Simulation summary

| Formula | Symmetry | Case | measured | Theory | Remark | Result |
|---|---|---|---|---|---|---|
| Co4 La1 Ni1 | Cmmm, No. 65 | - | - | MACE-MPA-0 (machine-learned potential) | - | volume 14.6 Å³/atom |
| Al1 As2 Ga1 In4 Sb4 | Cm, No. 8 | - | - | DFT (PBE) | doubtful: it includes the strain energy of another functional's geometry | energy of formation -0.14 eV/atom |
| C1 Ge1 Si5 Sn1 | Cm, No. 8 | - | - | DFT (LDA) | doubtful: the cell and its end members may not have kept one structure | energy of mixing from SnGe2Si5 and SnC2Si5 in the Cm structure 131.7 meV/atom |
| NbMoN2 | Pmm2 | neutral N interstitial, 32-atom cell | - | DFT (PBE) | - | density of states within about 0.4 eV of the Fermi level 0.362 states/eV per atom |
| M'-YTaO₄ | - | neutral V_Y center, 24-atom cell, from the pure elements | - | PET-OMat-S (machine-learned potential) | - | defect formation energy 14.14 eV |
| Li1 Na1 Nb1 O6 Ta1 | R3, No. 146 | - | - | DFT (PBEsol) | - | hole mass (harmonic mean over directions) 2.658 m_e |
| (010)-oriented Au2 O3 surface | Fdd2, No. 43 | 6.4 Å film | - | BLYP | - | calculated band gap 0.19 eV |
| Ca5ZnO6 | P2/m | - | - | revPBE+D3(BJ) | - | volume 13.2 Å³/atom |
| S5 Se1 | C2, No. 5 | - | - | DFT (LDA) | doubtful: it relaxed to a cell whose proportions differ from the given one's by over 8% | energy of mixing from Se and S in the P3221 structure 15.43 meV/atom |
| half-Heusler LiZnAs | - | - | - | SCAN | - | volume 17.0 Å³/atom |
| (110)-oriented O1 Zn1 surface | F4̄3m, No. 216 | 8.2 Å film | O1 Zn1 (P63mc): ionisation energy = 8 eV (approximate) | DFT (LDA) | - | ionization energy 6.39 eV |
| Ag1 In2 Na3 | Fd3̄m, No. 227 | Mg_Ag center, 1 in 4 | - | DFT (PBEsol) | - | density of states within about 0.4 eV of the Fermi level 0.348 states/eV per atom |
| Cd2 Cu4 S1 Sn2 Te7 | Cm, No. 8 | - | - | hybrid DFT (HSE06) | - | calculated band gap 0.42 eV |
| (110)-oriented Ag1 Cu1 In4 surface | Cmme, No. 67 | 4.7 Å film | - | DFT (PBEsol) | - | calculated band gap 0.00 eV |
| Hf2 Si8 Ti1 Zr1 | Pm, No. 6 | neutral Ti_Hf center (site 2 of 2), 24-atom cell | - | DFT (LDA) | - | density of states within about 0.4 eV of the Fermi level 0.265 states/eV per atom |
| Hf2 S3 Se3 Ti1 | P3m1, No. 156 | P_S center (site 2 of 3), 16.7% P | - | PBE+D3(BJ) | - | lattice constant a 3.570 Å; lattice constant c 17.41 Å; mean distance from the doped site to its 3 nearest neighbours 2.609 Å; change in volume per atom -1.559 % |
| (110)-oriented zinc-blende ZnS surface | F4̄3m, No. 216 | 3.9 Å film | ionisation energy = 7.5 eV ((110) face, photoemission) | DFT (PBE) | - | ionization energy 6.14 eV |
| (112̄0)-oriented Ga1 In2 P3 surface | P3m1, No. 156 | 4.1 Å film | - | HSE06@PBE | - | calculated band gap 2.48 eV |
| V3Mn | Cmmm | (010) surface, 8.5 Å film | - | SevenNet-0 (machine-learned potential) | - | surface energy 2.89 J/m2 |
| C1 Ni1 O3 | R3̄c, No. 167 | neutral Hᵢ center, 40-atom cell | - | DFT (PBEsol) | - | calculated gap between filled and empty levels 0.000 eV |
| (001)-oriented Pb1 S4 W1 surface | I4₁/a, No. 88 | 3.9 Å film | - | PET-MAD-S 1.6 (machine-learned potential) | - | surface energy 0.16 J/m2 |
| Al1 C1 Ti3 | R3̄m, No. 166 | N_C center, 1 in 7 | - | PET-MAD-S 1.6 (machine-learned potential) | - | substitution energy -1.87 eV |
| (110)-oriented Pd1 Rh1 surface | P4/mmm, No. 123 | 11.5 Å film | - | DFT (PBE) | - | work function 5.08 eV |
| C2 In1 Sc6 Sn1 | Fm3̄m, No. 225 | - | - | PET-OMat-S (machine-learned potential) | - | shear modulus (Hill average) 80.48 GPa; Young's modulus (Hill average) 189.5 GPa; highest zone-centre vibration of the computed cell 519.8 cm⁻¹; energy of mixing from Sc3SnC and Sc3InC in the Pm-3m structure -10.00 meV/atom; Poisson's ratio (Hill average) 0.178; longitudinal speed of sound in a polycrystal 6.636 km/s |
| Mo3 S1 Se3 Te2 | - | two-dimensional structure | - | DFT (PBEsol) | doubtful | ionization energy 5.27 eV |
| MgO | R-3m | P substituting for O, under -2.4% of biaxial strain in the (111) plane, 1 in 16 | - | DFT (PBE) | - | substitution energy 10.24 eV |
| ordered GaTe₀.₅Se₀.₅ | P3m1, No. 156 | two-dimensional structure, 2 layers | - | MACE-MPA-0+D3(BJ) (machine-learned potential) | - | cleavage energy 0.37 J/m2 |
| Zr3CN | R3c | neutral N vacancy, 30-atom cell, from the pure elements | - | PET-OMAD-S (machine-learned potential) | - | defect formation energy 4.15 eV |
| CoNiSi2 | P21 | - | - | DFT (PBE) | - | calculated band gap 0.00 eV |
| ordered Ga₀.₅Al₀.₅P | P3m1, No. 156 | neutral V_P center (site 6 of 6), 36-atom cell, from the pure elements | - | MACE-MPA-0+D3(BJ) (machine-learned potential) | - | defect formation energy 2.86 eV |
| (010)-oriented Bi1 Ge2 Sb1 Te5 surface | Cm, No. 8 | 9.3 Å film | - | DFT (PBE) | - | mean distance to the nearest neighbour 2.819 Å; distance between the film's outermost nuclei 6.452 Å; shortest distance between two atoms 2.731 Å |
| Ga9 In3 S9 Se2 Te1 | P31m, No. 157 | - | - | r²SCAN+rVV10 | - | hole mass (harmonic mean over directions) 0.392 m_e |